First-principles data

crystal  space group  case  functional  result  lab value
monoclinic V₄Ni  No. 12  (001)-plane biaxial strain: +1.5%  r2SCAN meta-GGA  lattice constant a 12.17 Å; lattice constant b 4.346 Å; lattice constant c 2.431 Å; density 6.831 g/cm³; mean distance to the nearest neighbour 2.431 Å; shortest distance from Ni to its first shell of neighbours 2.431 Å  -
o-HfO₂  No. 29  at 10 GPa  r2SCAN meta-GGA  lattice constant a 5.158 Å; lattice constant b 4.947 Å; lattice constant c 4.961 Å; density 11.04 g/cm³; mean distance to the nearest neighbour 2.034 Å; shortest distance from Hf to its first shell of neighbours 2.007 Å  HfO2 (phase not stated) at ambient pressure: density 10.2 g/cm³
In3AlAs2Sb2  Cmm2  -  HSE06 hybrid DFT  lattice constant a 8.775 Å; lattice constant b 8.821 Å; lattice constant c 6.227 Å; density 5.270 g/cm³; mean distance to the nearest neighbour 2.614 Å; mean distance from Sb to its 4 nearest neighbours 2.758 Å  -
CsCl-type RbH  -  -  HSE06 hybrid DFT  lattice constant a 3.595 Å; density 3.092 g/cm³; mean distance to the nearest neighbour 3.113 Å  RbH (Fm-3m): density 2.59 g/cm³ (298 K)
monoclinic Cd₃Hg₃Se₂Te₄  No. 8  uniaxially strained by +2.4% along [010]  r2SCAN meta-GGA  lattice constant a 16.71 Å; lattice constant b 4.657 Å; lattice constant c 10.71 Å; density 6.661 g/cm³; mean distance to the nearest neighbour 2.748 Å; shortest distance from Se to its first shell of neighbours 2.663 Å  -
tetragonal TaPd₂Al  No. 123  (001)-plane biaxial strain: +1%  r2SCAN meta-GGA  lattice constant a 2.915 Å; lattice constant c 7.140 Å; density 11.52 g/cm³; mean distance to the nearest neighbour 2.664 Å; shortest distance from Al to its first shell of neighbours 2.598 Å; longest distance from Al to its first shell of neighbours 2.915 Å  -
LuOs2Si2  I4/mmm  -  DFT (PBEsol)  lattice constant a 4.112 Å; lattice constant c 9.529 Å; density 12.61 g/cm³; mean distance to the nearest neighbour 2.528 Å; mean distance from Lu to its 16 nearest neighbours 3.145 Å  a = 4.12, c = 9.573 Å
Sr3PbO4  Amm2  -  HSE06 hybrid DFT  lattice constant a 5.132 Å; lattice constant b 7.408 Å; lattice constant c 7.315 Å; density 6.377 g/cm³; mean distance to the nearest neighbour 2.447 Å  -
hexagonal MgMoN₂  No. 194  -  r2SCAN meta-GGA  lattice constant a 2.911 Å; lattice constant c 10.52 Å; density 6.379 g/cm³; mean distance to the nearest neighbour 2.127 Å; shortest distance from Mo to its first shell of neighbours 2.120 Å; longest distance from Mo to its first shell of neighbours 2.120 Å  a = 2.924 Å (powder XRD)
cubic NbFeSb  No. 216  -  r2SCAN meta-GGA  lattice constant a 5.923 Å; density 8.647 g/cm³; mean distance to the nearest neighbour 2.565 Å; shortest distance from Nb to its first shell of neighbours 2.565 Å; longest distance from Nb to its first shell of neighbours 2.565 Å  a = 5.95 Å (half-Heusler, ceramic)
BaS3  Aea2  -  r2SCAN meta-GGA  lattice constant a 7.044 Å; lattice constant b 8.632 Å; lattice constant c 7.529 Å; density 3.388 g/cm³; mean distance to the nearest neighbour 2.343 Å; shortest distance from Ba to its first shell of neighbours 3.137 Å  BaS3 (P-421m): density 3.94 g/cm³
HgAs2O6  P-31m  -  DFT (PBEsol)  lattice constant a 4.907 Å; lattice constant c 5.009 Å; density 7.097 g/cm³; mean distance to the nearest neighbour 1.911 Å  a = 4.84, c = 4.98 Å (PbSb2O6 type)
Zr4PtNi  P4/mmm  -  r2SCAN meta-GGA  lattice constant a 3.299 Å; lattice constant c 10.63 Å; density 8.883 g/cm³; mean distance to the nearest neighbour 2.846 Å; mean distance from Ni to its 8 nearest neighbours 2.814 Å  -
rhombohedral MgCd₂ZnSe₄  No. 160  -  r2SCAN meta-GGA  lattice constant a 4.217 Å; lattice constant c 41.51 Å; density 4.912 g/cm³; mean distance to the nearest neighbour 2.557 Å  -
rhombohedral Mo₂Si₃C₅  No. 160  (0001)-plane biaxial strain: +1%  r2SCAN meta-GGA  lattice constant a 3.139 Å; lattice constant c 40.22 Å; density 4.880 g/cm³; mean distance to the nearest neighbour 1.932 Å; shortest distance from C to its first shell of neighbours 1.897 Å; longest distance from C to its first shell of neighbours 2.117 Å  -
rhombohedral Li₃TaSSe₃  No. 160  -  r2SCAN meta-GGA  lattice constant a 8.671 Å; lattice constant c 11.06 Å; density 3.256 g/cm³; mean distance to the nearest neighbour 2.401 Å; mean distance from Li to its 4 nearest neighbours 2.603 Å  -